DFT results

Compound, Space group, System, Method, Result, experiment
tetragonal ordered In0.75Al0.25P, I-42m, -, B3LYP, calculated minimum direct energy gap 2.384 eV, "In0.75Al0.25P (alloy, P63mc): band gap = 2.05 eV (nanostructure, 300 K, cathodoluminescence)"
tetragonal SrCdBiF, P4/nmm, under uniaxial strain of -2% in the [110] direction, hybrid DFT (HSE06), calculated minimum direct energy gap 0.877 eV; E_strained − E_unstrained 1.397 meV atom⁻¹; longitudinal stress in uniaxial tension (+) or compression (−) -0.908 GPa, -
tetragonal ordered Cd0.4Zn0.6Te, I-4m2, +2.4% shear deformation between [100] and [001], SOGGA, calculated minimum direct energy gap 0.930 eV, "Cd0.4Zn0.6Te (alloy, zinc blende, F-43m): optical gap = 1.7 eV (film, direct; thermally evaporated, annealed at 400 C in Ar, UV-VIS-NIR spectroscopy)"
orthorhombic Cd3STe2, Imm2, -3% biaxial strain parallel to (001), hybrid DFT (HSE06), calculated minimum direct energy gap 1.292 eV; E_strained − E_unstrained 8.448 meV atom⁻¹; ⟨σ∥⟩ (tension positive) -1.456 GPa, -
K2GaYO4, P2/m, -, DFT (r2SCAN), calculated minimum direct energy gap 3.197 eV, -
monoclinic SO3, P21/c, "+3% biaxial strain in (010), no Poisson relaxation", PBE0-1/3, calculated minimum direct energy gap 9.320 eV, -
orthorhombic ordered Ge0.25Si0.75, Pmmn, -, DFT (PBEsol), calculated minimum direct energy gap 0.581 eV, -
cubic MgZrIrIn, F-43m, "+3% biaxial strain in (001), no Poisson relaxation", r2SCANh, calculated minimum direct energy gap 1.835 eV; E_strained − E_unstrained 27.41 meV atom⁻¹; ⟨σ∥⟩ (tension positive) 7.927 GPa, -
rhombohedral SrAl2P2, R-3m, cell parameters taken from SrIn2P2, hybrid DFT (HSE06), calculated minimum direct energy gap 1.081 eV, -
monoclinic SrN3Br, P21/m, -, hybrid DFT (HSE06), calculated minimum direct energy gap 5.216 eV, -
monoclinic Sr4Mg2BiAsSb2, Pm, cell parameters taken from Ba4Mg2BiAsSb2, HSE12s, calculated minimum direct energy gap 1.325 eV, -
rhombohedral CsCa2InCl6, R3, -, LAK, calculated minimum direct energy gap 4.443 eV, -
orthorhombic Rb2TlNO4, Imm2, -, DFT (r2SCAN), calculated minimum direct energy gap 3.478 eV, -
rhombohedral FrKF2, R-3m, -3.6% biaxial strain parallel to (0001), hybrid DFT (HSE06), calculated minimum direct energy gap 7.173 eV, -
trigonal ordered Ga0.75Al0.25As0.5Sb0.5, P3m1, -, MN12-SX, calculated minimum direct energy gap 0.180 eV, -
tetragonal BaNbNO2, P4mm, -, DD-r2SCANH, calculated minimum direct energy gap 3.389 eV, -
monoclinic Rb4HIBr2, P2/m, -, hybrid DFT (HSE06), calculated minimum direct energy gap 4.344 eV; GH 5.88 GPa; aggregate Young's modulus Y (VRH) 15.00 GPa; ν (Hill average) 0.275; longitudinal acoustic velocity (polycrystalline average) 2.477 km s⁻¹; isotropic aggregate VS 1.380 km s⁻¹, -
C2N2, Pbca, at 3 GPa, HSE06+D3, calculated minimum direct energy gap 5.599 eV, -
rhombohedral AgZnSH, R-3m, -, hybrid DFT (HSE06), calculated minimum direct energy gap 3.067 eV; hole effective mass mh* harmonically averaged over directions 0.528 m_0, -
rhombohedral ordered IrSbSe0.75S0.25, R3, cell parameters taken from Ir4Bi4Se3S, M06, calculated minimum direct energy gap 2.935 eV, -
tetragonal Rb2TiBr6, I4/m, -, evGW0@r2SCAN, calculated minimum direct energy gap 4.226 eV, -
monoclinic BaSrAg2S2Se, Cm, at p = 3 GPa, hybrid DFT (HSE06), calculated minimum direct energy gap 2.012 eV, -
delafossite CuInO2, -, under uniaxial strain of -0.75% in the [11-20] direction, AM05, calculated minimum direct energy gap 0.717 eV, -
monoclinic ordered PbS0.25Se0.5Te0.25, C2/m, -, optB88-vdW, calculated minimum direct energy gap 0.696 eV, -